Computed values

formula; symmetry; system; method; remark; result; experiment
Li2HfN2; P4_2/nmc; -; r²SCAN; -; calculated E_g 2.8 eV; -
CePt2B; P6_222; -; r²SCAN; -; "modulus of rigidity 36 GPa; Young's modulus E 101 GPa"; -
Tl4BaTe3; P4/ncc; -; HSE06; -; calculated E_g 0.8 eV; -
Ni2ScO4; I4_1/a; -; r²SCAN; -; enthalpy of formation -2.0 eV per atom; -
SrAgAl2Si; I4mm; -; PBE; -; enthalpy of formation -0.3 eV per atom; -
LiAlP2; C222_1; -; r²SCANh; -; enthalpy of formation -0.4 eV per atom; -
LiZnPS4; I-4; -; r²SCAN; -; "modulus of rigidity 17 GPa; Young's modulus E 43 GPa"; -
Lu2CI; P63/mmc; -; r²SCAN; -; volume per atom 21 A^3/atom; -
KYCu2As2; P-3m1; -; r²SCAN; -; calculated E_g 0.0 eV; -
VCuZn2Ga2; C2/m; -; r²SCAN; -; enthalpy of formation 0.0 eV per atom; -
LiMnO2; Pmmn; -; r²SCAN+U; -; mean Li extraction potential from full to zero Li content 3.74 V; -
ThOsCl; P4/nmm; -; r²SCAN+rVV10; -; volume per atom 23 A^3/atom; -
Gd2NBr2; R-3m; -; r²SCAN+rVV10; -; "maximum on-site magnetic moment 7.05 Bohr magnetons; saturation magnetisation μ_0M_s 1.52 T; absolute spin polarisation at the Fermi level 82 %; energy of the lowest non-ferromagnetic order relative to the ferromagnetic state 0.1 meV per magnetic atom"; -
Ga2SeS2; Imm2; gap: HSE06, wavelength: 589, thickness: 500; r²SCAN+rVV10 with independent particles and HSE06's gap; -; "spread of the absorption onset energy E_onset between polarisations 1.42 eV; linear absorption coefficient at a wavelength of 589 nm 0.78 per μm; photovoltaic efficiency limit for an absorber thickness of 500 nm 14.9 %; independent-particle electronic dielectric constant 6.06"; -
alpha-K2AgF4; -; -; r²SCAN; -; calculated lowest direct bandgap 0.92 eV; -
Sc4FeOsTl2; P4/mmm; -; r²SCAN; -; "maximum on-site magnetic moment 2.37 Bohr magnetons; saturation magnetisation μ_0M_s 0.08 T; absolute spin polarisation at the Fermi level 14 %; energy of the lowest non-ferromagnetic order relative to the ferromagnetic state 13 meV per magnetic atom"; -
cubic Laves phase HoAl2; -; -; PBEsol; 4f moments left out; magnetic moment per atom 0.0 μB per atom; saturation moment per atom 3.1 μB (bulk magnetization)
Cd3MnTe2Se2; C2; -; r²SCAN; -; enthalpy of formation -0.7 eV per atom; -
Pb2GaSbO6; Fm-3m; -; r²SCAN; -; volume per atom 12 A^3/atom; -
TlSb4F13; I-4; -; PBE; -; "mass per unit volume 4.77 g/cc; ΔE vs. competing phases -9 meV/atom; atomization energy per atom 3.83 eV per atom"; -
dolomite-type MgCd(CO3)2; -; -; HSE06; -; calculated E_g 5.7 eV; -
Cs2MgHfTe4; C222; -; r²SCAN+rVV10; -; "mass per unit volume 4.87 g/cc; ΔE vs. competing phases 51 meV/atom; atomization energy per atom 3.65 eV per atom"; -
Rb4ZnSb2; R-3m; -; PBE; -; volume per atom 49 A^3/atom; -
LiCu3O4; Cmmm; -; r²SCAN; -; magnetic moment per atom 0.0 μB per atom; -
Na2RuIrO6; P21/c; -; r²SCAN+rVV10; -; "maximum on-site magnetic moment 1.26 Bohr magnetons; saturation magnetisation μ_0M_s 0.01 T; absolute spin polarisation at the Fermi level 5 %; energy of the lowest non-ferromagnetic order relative to the ferromagnetic state -78 meV per magnetic atom"; -
CsLaCdTe3; Cmcm; -; r²SCAN; -; volume per atom 41 A^3/atom; volume 39.28 Å³/atom (293 K, diffraction)
Si2O3(OH)2·2H2O; Fdd2; -; r²SCAN+rVV10; -; "mass per unit volume 1.71 g/cc; ΔE vs. competing phases 38 meV/atom; atomization energy per atom 4.73 eV per atom"; -
ZrPtCu; Pnma; -; r²SCAN; -; enthalpy of formation -0.7 eV per atom; -
TlBiO3; R-3; -; r²SCAN; -; magnetic moment per atom 0.0 μB per atom; -
VO; P6_3/mmc; -; r²SCAN+U+rVV10; -; enthalpy of formation -2.1 eV per atom; VO (face-centred cubic, Fm-3m): formation enthalpy -431.8 kJ/mol (298 K)
CaHg2Zn2; I4/mmm; -; r²SCAN; -; enthalpy of formation -0.3 eV per atom; -
La2PdSe4; P4/mmm; -; r²SCAN+rVV10; -; "mass per unit volume 6.23 g/cc; atomization energy per atom 5.12 eV per atom"; -